Computed values

| formula | symmetry | system | functional | remark | volume per atom [Å^3/atom] | experiment |
|---|---|---|---|---|---|---|
| cubic LaCoO3 | Pm-3m | at 6 GPa | PET-OMat-S (machine-learned potential) | - | 10.9 | LaCoO3 (Pm-3m) at ambient pressure: volume 11.15 Å³/atom (diffraction) |
| Pb₄SSeTe₂ | R3m | under biaxial strain of +2% in the (0001) plane | SevenNet-0 (machine-learned potential) | - | 32.4 | - |
| AuCu | Pmmn | - | MACE-MPA-0 (machine-learned potential) | - | 15.2 | AuCu (P4/mmm): volume 14.39 Å³/atom (diffraction) |
| TaOCl₃ | P4₂/mnm | at 1.5 gigapascals | rev-vdW-DF2 | - | 21.2 | - |
| Ta₃Cd₂ | P4/mbm | - | PET-OMat-S (machine-learned potential) | - | 19.3 | - |
| Si₂CGe | Pm | - | PBEsol | - | 15.3 | - |
| YSc4N5 | C2/m | -1% biaxial strain in the (001) plane | r2SCAN | - | 11.9 | - |
| ZnS | P6₃mc | initial space group P63mc, form 1 | PET-OMAD-S (machine-learned potential) | - | 19.2 | ZnS (10-layer polytype, P63mc): volume 19.76 Å³/atom (diffraction) |
| Rh3Si2 | P-3m1 | - | r2SCAN | - | 13.8 | - |
| Sn₄SSeTe₂ | Pm | - | LDA | - | 27.1 | - |
| Ni₃Hf₂Si₄ | Cmce | under biaxial strain of +2% in the (001) plane | r2SCAN | - | 13.6 | - |
| ZrPbN₂ | P3m1 | at 1.5 gigapascals | r2SCAN+rVV10 | - | 19.1 | - |
| Mo₂S₃Se | P3m1 | - | GFN1-xTB (tight binding) | doubtful: it relaxed to a cell whose proportions differ from the given one's by over 8% | 18.5 | - |
| AlIn₂Sc₂N₅ | R3m | under biaxial strain of -1.2% in the (0001) plane | PET-OMat-S (machine-learned potential) | - | 11.3 | - |
| WMo2 | Fmmm | +0.75% biaxial strain in the (001) plane | SevenNet-l3i5 (machine-learned potential) | - | 16.1 | - |
| rock salt TiN | - | under biaxial strain of +2.25% in the (001) plane | PET-OMAD-S (machine-learned potential) | - | 9.6 | unstrained TiN (Fm-3m): volume 9.49 Å³/atom (diffraction) |